Task: estimate the r2SCAN+rVV10 result for Cl₇H₃N₂Si₃ in P1, No. 1.
Answer: net magnetic moment μ 0.00 μB per atom

Q: What does DFT-r2SCAN give for Ti4VSiSb2 in I4/mcm?
A: The net magnetic moment μ is 0.00 μB per atom.

Task: estimate the DFT-r2SCAN result for AsNaRh in I4/mmm, No. 139.
Answer: net magnetic moment μ 0.00 μB per atom

Q: What does DFT-r2SCAN give for CaGe₂Sc₂ in I4/mmm, No. 139?
A: The net magnetic moment μ is 0.00 μB per atom.

Q: What does r2SCAN+U+rVV10 give for lepidocrocite (FeHO₂) in Cmc2₁, No. 36?
A: The net magnetic moment μ is 0.00 μB per atom.

Q: What does r2SCAN+U give for Fe₇Na₃O₁₂ in C2/m, No. 12 (remark: the magnetic order is undecided)?
A: The net magnetic moment μ is 0.00 μB per atom.

Task: estimate the r2SCAN+U result for Cl₃NaV in R-3, No. 148 (remark: the magnetic order is undecided).
Answer: net magnetic moment μ 0.60 μB per atom

Task: estimate the DFT-r2SCAN result for Na2MoPdAs2 in P21/m.
Answer: net magnetic moment μ 0.00 μB per atom

Task: estimate the DFT-PBE result for cubic BaO₃Ti.
Answer: net magnetic moment μ 0.00 μB per atom

Task: estimate the r2SCAN+rVV10 result for AuCs₂LiS₂ in Cccm, No. 66.
Answer: net magnetic moment μ 0.00 μB per atom

Task: estimate the DFT-r2SCAN result for CuO₄S in P-1, No. 2.
Answer: net magnetic moment μ 0.00 μB per atom

Q: What does r2SCAN+U+rVV10 give for Fe₃O₆V in Pna2₁, No. 33 (remark: the magnetic order is undecided)?
A: The net magnetic moment μ is 0.30 μB per atom.

Q: What does DFT-PBEsol give for Ba₂O₁₁Rb₂Sr₂W₂ in P1, No. 1?
A: The net magnetic moment μ is 0.00 μB per atom.

Task: estimate the DFT-r2SCAN result for KTe₃V₃ in P-1, No. 2.
Answer: net magnetic moment μ 0.00 μB per atom

Task: estimate the r2SCAN+rVV10 result for UPS in P4/nmm (remark: the magnetic order is undecided).
Answer: net magnetic moment μ 0.85 μB per atom
In the lab, it shows a saturation moment per atom of 0.3467 μB (5 K, spontaneous moment from easy-axis magnetisation).

Task: estimate the r2SCAN+U result for CrNbO₆Tc in P4₂nm, No. 102.
Answer: net magnetic moment μ 0.00 μB per atom

Q: What does DFT-r2SCAN give for N₂Na₂Ti in P4/nmm, No. 129?
A: The net magnetic moment μ is 0.00 μB per atom.

Task: estimate the DFT-r2SCAN result for Li4OsTaO7 in P1.
Answer: net magnetic moment μ 0.00 μB per atom

Task: estimate the DFT-r2SCAN result for Ga₄I₃La₈Ni₄ in P-6m2, No. 187.
Answer: net magnetic moment μ 0.00 μB per atom

Q: What does DFT-r2SCAN give for Sr3P2N3 in Cmce?
A: The net magnetic moment μ is 0.00 μB per atom.

Q: What does DFT-r2SCAN give for Ge₃LaNi₅ in Cmcm, No. 63?
A: The net magnetic moment μ is 0.00 μB per atom.

Task: estimate the DFT-PBE result for CoTi₃ in Pm-3n, No. 223.
Answer: net magnetic moment μ 0.00 μB per atom

Task: estimate the DFT-r2SCAN result for BeIr₄Zr in P4/nmm, No. 129.
Answer: net magnetic moment μ 0.00 μB per atom

Q: What does DFT-PBE give for LuTaO4 in I41/a?
A: The net magnetic moment μ is 0.00 μB per atom.

Q: What does DFT-r2SCAN give for Al₃As₄In in Pmn2₁, No. 31?
A: The net magnetic moment μ is 0.00 μB per atom.

Q: What does DFT-r2SCAN give for LaMn2N2 in I4/mmm?
A: The net magnetic moment μ is 0.00 μB per atom.

Q: What does DFT-r2SCAN give for Ag₂LuSi₂ in I4/mmm, No. 139?
A: The net magnetic moment μ is 0.00 μB per atom.

Task: estimate the r2SCAN+rVV10 result for Cl₆CsGe₂Na in Fm-3m, No. 225.
Answer: net magnetic moment μ 0.00 μB per atom

Q: What does r2SCAN+U+rVV10 give for CaCl₆Fe₂ in C2/m, No. 12 (remark: the magnetic order is undecided)?
A: The net magnetic moment μ is 0.00 μB per atom.

Task: estimate the r2SCAN+rVV10 result for Cs₂CuO₃ in Cmcm, No. 63.
Answer: net magnetic moment μ 0.00 μB per atom

Q: What does DFT-r2SCAN give for Pd2Si in P-62m?
A: The net magnetic moment μ is 0.00 μB per atom.

Q: What does DFT-HSE06 give for CaAl2Si2 in P-3m1?
A: The net magnetic moment μ is 0.00 μB per atom.